formula; space group; system; observed; functional; remark; result
ordered Sc0.5Al0.5N; -; (001)-oriented slab, slab thickness ca. 8 Å, Miller indices {100} in the underlying cubic lattice, In substitution at the outermost Sc positions; -; HSE12; -; calculated band gap 1.87 eV
SrMn2F6; P-31m; -; -; GGA-PBEsol; -; "calculated widest gap near the Fermi level 1.885 eV; calculated gap between filled and empty levels 1.885 eV"
Zr2Ti3Ni2; C2/m; (110) surface, 14.3 Å film; -; vdW-DF3-opt2; -; calculated band gap 0.00 eV
triclinic Fe3Al2Si3; P-1; Sn replacing Si (Sn(Si)) (11-fold site), dopant: Sn, 8.33%; undoped Fe3Al2Si3 (P-1): band gap 0.18 eV (polycrystal, Arrhenius plot of resistivity); HSE06 hybrid DFT; -; "calculated widest gap near the Fermi level 0.914 eV; calculated gap between filled and empty levels 0.914 eV"
(100)-oriented tetragonal ordered Zr0.75Ti0.25N surface; I4/mmm; 4.5 Å slab; -; HSE06 hybrid DFT; doubtful; density of states within about 0.2 eV of the Fermi level 0.403 states/eV per atom
LaMoO4; I41/amd; -; -; r2SCAN meta-GGA; -; "lattice constant a 7.540 Å; lattice constant c 6.850 Å; density 5.097 g/cm³; mean distance to the nearest neighbour 1.936 Å; mean distance from La to its 8 nearest neighbours 2.520 Å"
(100)-oriented monoclinic MgPb4Se5 surface; C2/m; 12.2 Å slab; -; GGA-PBEsol; -; electron affinity 3.46 eV
hexagonal Sr5InGa5; P-6m2; -; -; HSE06 hybrid DFT; -; density of states within about 0.4 eV of the Fermi level 0.470 states/eV per atom
AuN2Se; P-1; -; -; r2SCAN+D3(BJ); -; energy of formation -0.03 eV/atom
triclinic CaAl3Ge; P1; -; -; r2SCAN meta-GGA; -; density of states within about 0.4 eV of the Fermi level 0.397 states/eV per atom
(010)-oriented monoclinic AlBN2 surface; Pc; 11.3 Å slab; -; HISS; doubtful: it includes the strain energy of another functional's geometry; surface energy 2.47 J/m2
(001)-oriented monoclinic NiV2S4 surface; C2/m; 10.4 Å slab; -; GGA-PBEsol; -; work function 5.22 eV
tetragonal Sr4AuGa; P4/mmm; -; -; WC; -; density of states within about 0.2 eV of the Fermi level 0.835 states/eV per atom
Na2ThAs2; P-3m1; (10-11) surface, 13.7 Å film; -; r2SCAN meta-GGA; -; ionization energy 4.51 eV
Sc3Rh4Cu; R-3m; -; -; GGA-PBEsol; -; "elastic constant C33 260.7 GPa; elastic constant C44 47.34 GPa; Poisson's ratio (Hill average) 0.354; longitudinal speed of sound in a polycrystal 5.278 km/s; transverse speed of sound in a polycrystal 2.509 km/s; elastic Debye temperature 339.9 K"
SrIn5; P6/mmm; (10-10) surface, 17.9 Å film; -; HSE06 hybrid DFT; -; work function 4.01 eV